Calculated properties

- β-quartz germanium oxide (space group P6222, no. 180): DFT-PBEsol (remark: doubtful) directionally averaged hole effective mass (harmonic mean) 3.702 m₀
- NaNbV2O8 (space group Pmmn, no. 59): DFT-r2SCAN magnetic moment 0.00 μ_B/atom
- Na4SSe (space group P4/mmm, no. 123), biaxial ε_∥ = -2%, (001) plane: PET-MAD-S 1.6 (machine-learned potential) cell volume per atom 23.7 A^3/atom
- PtNiGeSi (space group P4mm, no. 99): rSCAN density of states within about 0.2 eV of the Fermi energy 0.247 states/eV per atom, average v_F 6.436 10⁵ m/s
- trizirconium tetranitride (space group I-43d, no. 220): DFT-PBE crystal density 4.871 g/cm^3, ⟨d_NN⟩ 2.080 Å, unit-cell parameter a 7.661 Å, Zr-site bond length averaged over the 4 nearest neighbours 2.080 Å; vs expt.: Zr3N4 (phase not stated): density = 5.9 g/cm³
- Be2Mn (space group P63/mmc, no. 194): DFT-PBE cell volume per atom 8.3 A^3/atom
- silver chromium disulfide (space group R3m, no. 160), -0.75% [1-100] uniaxial strain: DFT-PBE calculated energy band gap 0.83 eV
- nickel (space group Fm-3m, no. 225), Fmmm symmetry prior to relaxation: DFT-PBE K_0 196 GPa; vs expt.: bulk modulus = 190 GPa (polycrystal, 300 K)
- In6WO12 (space group R-3), -0.75% biaxial strain in the (0001) plane: DFT (LDA) calculated smallest valence-to-conduction band gap at the same k-point 2.168 eV
- WMoO6 (space group P4mm, no. 99), +1.6% strain along the [100] axis, no transverse cell relaxation: DFT-PBE lowest zone-center optical phonon frequency (negative if imaginary) -404.6 cm-1
- ZnHgI4 (space group P-4m2), -2.4% uniaxial strain along [100]: DFT (LDA) cell volume per atom 35.6 A^3/atom
- Ga2PN (space group Ima2, no. 46), ordered, space group Ima2: DFT-PBEsol crystal density 4.944 g/cm^3, ⟨d_NN⟩ 2.072 Å, unit-cell parameter a 7.011 Å, b-axis lattice constant 7.066 Å, unit-cell parameter c 10.00 Å
- Hg2OI (space group C2/c), -0.8% uniaxial strain along [100]: PBE+D3(BJ) cell volume per atom 25.8 A^3/atom; vs expt.: unstrained Hg2OI (C2/c): volume = 25.21 Å³/atom (diffraction)
- SiGe (space group P3m1, no. 156), biaxial ε_∥ = +2%, (0001) plane: GFN1-xTB (tight binding) lowest zone-center optical phonon frequency (negative if imaginary) 50.46 cm-1
- InAlPSb (space group R3m, no. 160), +1% [11-20] uniaxial strain: DFT-PBE cell volume per atom 28.4 A^3/atom
- Ti5Nb2N7 (space group C2/m, no. 12): PET-OMAD-S (machine-learned potential) heat of formation -1.74 eV per atom
- Nb6GaSn (space group Pm-3, no. 200): DFT-PBE (remark: doubtful: the k-mesh, or the interpolation on it, may be too coarse) density of states within about 0.2 eV of the Fermi energy 1.572 states/eV per atom
- calcite-type scandium orthoborate (space group R-3c, no. 167): DFT-PBEsol static relative permittivity 14.4
- wurtzite GeC (space group P63mc), started as wurtzite: DFT-r2SCAN calculated energy band gap 2.69 eV
- high-temperature clinoenstatite (magnesium metasilicate) (space group C2/c, no. 15), biaxial ε_∥ = -3%, (001) plane: DFT-r2SCAN mean in-plane stress (negative in compression) -5.858 GPa
- MnFe2 (space group Cmmm, no. 65), biaxial ε_∥ = +1%, (001) plane: revPBE calculated energy band gap 0.00 eV
- Cu2GaAlO4 (space group P-3m1, no. 164), +0.5% [11-20] uniaxial strain: DFT (LDA) cell volume per atom 10.2 A^3/atom
- palladium diarsenide (space group Pa-3, no. 205): PET-OMAD-S (machine-learned potential) longitudinal wave velocity of the polycrystalline aggregate 4.934 km s⁻¹, isotropic aggregate V_S 2.638 km s⁻¹, Debye temperature from elastic constants 335.1 K
- NaLiMn4S8 (space group F-43m, no. 216), biaxial ε_∥ = +0.5%, (110) plane: PET-OMat-S (machine-learned potential) strain energy E_s 0.079 meV/atom, mean in-plane stress (negative in compression) 0.187 GPa
- Sr2NbTiO6 (space group P4/mmm, no. 123), [110]–[001] shear strain: +0.75%: AM05 density of states within about 0.2 eV of the Fermi energy 0.199 states/eV per atom
- Gd3Zn4Ge4 (space group Immm): PBE+U magnetic moment 2.00 μ_B/atom
- CrFeCo4Ge2 (space group R-3m, no. 166): DFT-PBEsol highest spin moment of any atom 2.827 μB
- BiSb (space group R3m), +4.5% biaxial strain in the (11-20) plane, other dimensions held: DFT-PBEsol lowest zone-center optical phonon frequency (negative if imaginary) 84.45 cm-1
- Pt4Se7Te (space group Cm, no. 8): LAK (remark: doubtful: it includes the strain energy of another functional's geometry) heat of formation -0.35 eV per atom
- InGaTe2 (space group I222, no. 23): LAK (remark: doubtful: so small a gap may close between the k-points) calculated energy band gap 0.06 eV
- TiTaCoAl5 (space group P4/mmm, no. 123): EAM (force field) elastic constant C11 135.3 GPa, elastic constant C12 136.8 GPa, elastic constant C13 98.71 GPa, elastic constant C33 115.5 GPa, elastic constant C44 41.82 GPa
- MgZnO2 (space group P4/mmm, no. 123), +1% [100] uniaxial strain: DFT (LDA) strain energy E_s 0.716 meV/atom, uniaxial stress (tension positive) 2.677 GPa